{"compound": "MgCdZnTe3", "space_group": "P3m1", "system": "In substituting for Zn, 1 in 4", "method": "PBEsol", "remark": "doubtful: the moment doesn't fit the electron count, so bands are partly filled on this k-mesh", "cell spin magnetic moment [Bohr magnetons]": 0.664, "largest local magnetic moment (spin contribution) [Bohr magnetons]": 0.147}
{"compound": "cubic Al₃GaF₁₂ (aluminum gallium fluoride)", "space_group": "Im3̄m", "method": "PBE", "remark": "doubtful: it includes the strain energy of another functional's geometry", "ΔE_mix vs. Pm3̄m AlF₃ and Pm3̄m GaF₃ [meV per atom]": 7.385}
{"compound": "IrCoCu2Al4", "space_group": "P4mm", "system": "Ge substituting for Al (next to 4 Cu and 4 Ir), 25% Ge", "method": "revPBE", "near-Fermi-level density of states (DOS, window half-width ≈ 0.4 eV) [states/eV per atom]": 0.408, "degree of spin polarisation around E_F [%]": 2.18, "cell spin magnetic moment [Bohr magnetons]": 0.330, "largest local magnetic moment (spin contribution) [Bohr magnetons]": 0.431}
{"compound": "RbBS3", "space_group": "P21/c", "lab value": "volume = 23.33 Å³/atom (diffraction)", "method": "r2SCAN", "atomic volume [Å3/atom]": 23.9}
{"compound": "trigonal S3 Se1 Sn1 Ti1", "space_group": "P3m1", "system": "neutral vacant titanium site, calculated in a cell of 24 atoms", "method": "vdW-DF-cx", "remark": "doubtful", "cell spin magnetic moment [Bohr magnetons]": 0.491, "largest local magnetic moment (spin contribution) [Bohr magnetons]": 0.093}
{"compound": "MoSSe", "space_group": "P-6m2", "system": "Cl substituting for Se (site 1 of 2), 1 in 12", "lab value": "MoSSe (P3m1): band gap = 1.96 eV (film, 1 layer, 13 K, scanning tunnelling spectroscopy)", "method": "PBE+D3(BJ)", "theoretical max. energy gap near E_F [eV]": 0.257, "theoretical HOMO-LUMO gap [eV]": 0.000}
{"compound": "orthorhombic Ge1 O4 Sn1", "space_group": "Cmmm", "system": "neutral interstitial hydrogen atom, calculated in a cell of 24 atoms", "method": "PBE", "maximum change in position of a host atom [Å]": 0.242}
{"compound": "monoclinic Ge1 O4 Si1", "space_group": "P2₁", "system": "(001) facet, slab thickness = 7.1 Å", "method": "PBE0@PBE", "theoretical minimum direct energy gap [eV]": 5.375}